compound	space group	system	functional	remark	result	expt.
NiAs-type TiSb(11-24) slab	-	-	r2SCAN+rVV10	-	specific surface energy 1.39 J/m^2	-
Cu3Si	P63/mmc	-	r2SCAN, with independent particles	-	extinction coefficient k of the film at 365 nm 2.83; film n at 365 nm 2.01	-
Ba3CoO5	#130	-	r2SCAN	-	formation energy from the elements -2.42 eV per atom	-
UHf4N6	#63	-	r2SCAN+rVV10, for the best-conducting or the mean polarisation	above a zero of ε1 at 2.30 eV that is too damped to count	lowest plasmon resonance energy (max-conductivity or avg. polarization) 15.39 eV	-
Mn5V4O12	#15	-	r2SCAN+U, with HSE06's ε∞	-	static dielectric constant ε0 18.0	-
ZrRu3C	Pm-3m	(110) surface	r2SCAN	-	specific surface energy 2.86 J/m^2	-
BaAgTeF	#129	-	HSE06	-	calculated Eg 2.51 eV	-
CaAgVO4	Pnma	-	r2SCAN+U, harmonic	-	minimum Γ-point optical phonon frequency using r2SCAN with a Hubbard U correction (imaginary modes negative) 24 cm^-1; r2SCAN+U wavenumber of the highest optical mode at Γ excluding the non-analytical term 889 cm^-1; minimum phonon frequency over cell-doubling q-points calculated with r2SCAN+U (negative values indicate imaginary modes) 29 cm^-1; largest imaginary phonon frequency (r2SCAN+U, reported as negative, 0 if none) 0 cm^-1; upper limit of the r²SCAN+U phonon spectrum 914 cm^-1; average phonon frequency (r2SCAN+U) 332 cm^-1	-
NdScTe3	#62	-	Boltzmann equation in r2SCAN+rVV10	without scattering by electrons	κph anisotropy ratio (max/min, 300 K, r2SCAN-BTE) 1.39; lattice thermal conductivity along the least conductive direction at 300 K (BTE, r2SCAN) 0.82 W m-1 K-1; isotropically averaged lattice contribution to the thermal conductivity at 300 K (vdW-corrected r2SCAN) 0.953 W m-1 K-1	-
MgAl2Te4	#82	-	PBEsol, with HSE06's band energies	-	acoustic-phonon contribution to the hole resistivity, to the nearest 5% 10 %; hole transport lifetime τtr 23 fs; hole mobility μh along the tetragonal, trigonal or hexagonal c axis 49 cm2/V·s; hole mobility along the highest-mobility axis (full matrix elements) 50 cm2/V·s; magnitude of the thermoelectric power α for hole doping of 10¹⁸ cm⁻³ within that model 480 μV K⁻¹; HSE06 valence-band density-of-states mass 1.46 m_0	-
ordered Hf0.25Ti0.75N	#65	-	G0W0@r2SCAN	-	τe at 2 eV (G₀W₀) 2.7 fs; G0W0 electron inelastic mean free path at 2 eV 0.59 nm; G0W0 electron inelastic mean free path at 5 eV 0.3 nm; inelastic lifetime τ of 2 eV holes in the G0W0 approximation 4.2 fs; hole IMFP at 2 eV (G0W0) 3.4 nm	-
BiIn4Te3	#221	spin-orbit: if heavy	the Boltzmann equation for a metal (r2SCAN, scaled by Ziman's formula, with PBEsol's spin-orbit correction)	-	r2SCAN Ziman electron-phonon resistivity at 77 K, SOC-corrected where applicable 5.30 micro-ohm cm	-
Ba2Zn2Sb2O	P63/mmc	-	AMSET without the carriers' screening of phonons (r2SCAN's bands fitted to HSE06's, with spin-orbit coupling)	-	POP share of the total hole scattering rate at 600 K (pure crystal) 99 %; ratio of the maximum p-type power factor along the best axis to the worst-axis power factor at the same carrier concentration (AMSET, 600 K) 2.8; AMSET best-axis power factor S²σ at optimal hole doping at 600 K 9.1 μW/(cm K²); σ (p = 10¹⁹ cm⁻³, 600 K, AMSET) 82 S/cm; AMSET-calculated mobility at 600 K for a hole concentration of 10¹⁹ cm⁻³ 51 cm2/V·s	-
chalcopyrite BeGeP2	-	-	HSE06+D3	-	formation energy from the elements -0.34 eV per atom	-
ordered V5Ge1.5Si1.5	#42	-	PBEsol	-	density 6.45 g cm⁻³; energy above the lowest-energy combination of other phases 33 meV atom⁻¹; density of states at the Fermi level 0.59 per eV per atom	-
ordered Sr0.25Ca0.75O	#12	-	r2SCAN	-	r2SCAN electronic dielectric constant 3.53	-
SbSiTe3	R-3	-	HSE06	-	calculated Eg 0.92 eV	band gap 0.6 eV (powder, optical absorption edge)
Ag2InGaTe2Se2	C2	-	r2SCAN	-	lattice thermal conductivity along the most conductive direction at 300 K (BTE, r2SCAN) 0.85 W m-1 K-1; r2SCAN gain in phonon thermal conductivity at 300 K with all elements monoisotopic 0.53 %	-
W2Ir2PtB5	#44	-	r2SCAN	-	density 15.44 g cm⁻³; energy above the lowest-energy combination of other phases 17 meV atom⁻¹; cohesive energy 7.03 eV per atom; density of states at the Fermi level 0.33 per eV per atom	-
MnSn(BO3)2	R-3	-	r2SCAN	-	mean atomic volume 10.1 Å³/atom	volume 10.15 Å³/atom (diffraction)
Sr2Ag2NiO2Se2	#139	temperature: 300	HSE06	-	fraction of the scattering of heat-carrying phonons arising from four-phonon (4ph) processes in an HSE06 Boltzmann transport calculation at 300 K 22.3 %; Λ50 at 300 K (phonon BTE, HSE06) 1.9 nm	-
BiCo2O6	#136	-	HSE06	-	density 7.45 g cm⁻³; energy above the lowest-energy combination of other phases 270 meV atom⁻¹	-
Ti4NiBi2(110) slab	#140	-	r2SCAN+rVV10	-	work function φ 4.73 eV	-
Ca2SiO4	#227	-	HSE06	-	lattice thermal conductivity along the most conductive direction at 300 K from the Boltzmann transport equation with HSE06 8.06 W m-1 K-1	-
MnV2TeO7	#2	-	r2SCAN	-	magnetic moment 0.64 μ_B/atom	-
Mn3Cr3O8	#12	-	r2SCAN+U	-	formation energy from the elements -2.26 eV per atom	-
V6RhCu(210) slab	#200	-	r2SCAN	-	work function φ 4.13 eV	-
CuGaTeS	I212121	-	HSEsol	-	magnetic moment 0.00 μ_B/atom	-
Cu2SnTeSe2	#36	-	r2SCAN+rVV10	-	shear elastic modulus 24 GPa; modulus of elasticity in tension 63 GPa	-
Rb2CuTaTe4	#70	-	r2SCAN	-	magnetic moment 0.00 μ_B/atom	-
V2InC(0001) slab	#194	-	r2SCAN	-	work function φ 4.41 eV	-
Ti4CN	P21/c	-	r2SCAN with the coupling to phonons	-	electronic heat capacity coefficient γel (r2SCAN functional) 10.16 mJ/(mol K²)	-